First-principles data

At the GGA-PBE level, HfZr2GeO8 (space group P-4m2) shows a theoretical bandgap of 1.0 eV. According to r2SCAN+rVV10, YSc3GaN5 (space group R3m) has a theoretical bandgap of 0.7 eV. At the HSE06@PBE level, cubic pyrochlore Cd2Nb2O7 shows a theoretical bandgap of 3.6 eV. According to non-SCC DFTB (tight binding), w-BN (space group P6_3mc) (+3.38% shear strain between [1-100] and [11-20]) has a theoretical bandgap of 8.4 eV. In the lab, unstrained BN (hexagonal, P63/mmc) shows a band gap of 6.0 eV (direct). At the PBE+D3 level, zinc-blende InP shows a theoretical bandgap of 0.6 eV. In the lab, it shows a band gap of 1.34 eV (cubic, 293 K). According to r²SCAN, Al2PAs (space group P-4m2) (+4.5% shear strain between [001] and [110]) has a theoretical bandgap of 1.5 eV. According to HSE03, Ba2ZnOsO6 (space group Fm-3m) (at 3 GPa) has a theoretical bandgap of 0.0 eV. At the r²SCAN level, InMnO3 (space group Pnma) shows a theoretical bandgap of 0.0 eV. According to SCAN, Li3SbAs2Cl2 (space group Fmm2) (at 3 GPa) has a theoretical bandgap of 0.0 eV. According to GW (G0W0 from PBE), CaF2 (space group Fm-3m) (+1% biaxial strain in the (111) plane, other dimensions held) has a theoretical bandgap of 10.8 eV. Experimentally, unstrained CaF2 (Fm-3m) has a band gap of 11.8 eV. At the HSE level, Si5Ge3 (space group P-43m) (at 2 GPa) shows a theoretical bandgap of 1.0 eV. At the r2SCAN+rVV10 level, CuAl2-type Ta2Ni shows a theoretical bandgap of 0.0 eV. In experiments on Ta2Ni (I4/mcm), the band gap is 0 eV (C16, a metal, no gap). At the optB86b-vdW level, WMo3S8 (space group Pmm2) (+2% biaxial strain in the (010) plane, other dimensions held) shows a theoretical bandgap of 0.6 eV. At the PBE0@PBE level, a sheet of BiOI (+2% uniaxial strain along a shortest lattice vector) shows a theoretical bandgap of 3.1 eV. At the GFN1-xTB (tight binding) level, SnSi3CGe3 (space group Cm) (+0.75% uniaxial strain along [010]) shows a theoretical bandgap of 0.0 eV. At the GW (G0W0 from PBE) level, SnGeSi2O8 (space group Pm) (+1% biaxial strain in the (010) plane) shows a theoretical bandgap of 3.9 eV. At the GGA-PBE level, WC (space group Fm-3m) shows a theoretical bandgap of 0.0 eV. Experimentally, it has a band gap of 0 eV (cubic, a metal, no gap). According to GGA-PBE, Ni8As6BiSb (space group Fmm2) (+1.5% uniaxial strain along [001]) has a theoretical bandgap of 0.0 eV. According to PW91, TiAl (space group Pm-3m) (on the lattice of TiCu) has a theoretical bandgap of 0.0 eV. In the lab, unstrained TiAl (phase not stated) shows a band gap of 0 eV (metallic, no gap). According to AM05, Li2MnV3O8 (space group P6_3mc) (remark: doubtful: the gap is so narrow that the bands may be crossed or inverted) has a theoretical bandgap of 0.1 eV. At the GGA-PBEsol level, CaTl2Si2 (space group P4mm) (-0.5% biaxial strain in the (110) plane) shows a theoretical bandgap of 0.0 eV. At the PBEsol0 level, Sn4S5Se3 (space group Cm) (Cm order with 33% unlike pairs) shows a theoretical bandgap of 2.1 eV. When SnS1.25Se0.75 (alloy, P-3m1) is measured, the optical gap is 1.71 eV (300 K, piezoreflectance). According to PBE+D3, HAsTe3 (space group R-3) has a theoretical bandgap of 0.0 eV. According to GGA-PBE, Cd3Mg3SSe5 (space group P3m1) has a theoretical bandgap of 1.1 eV.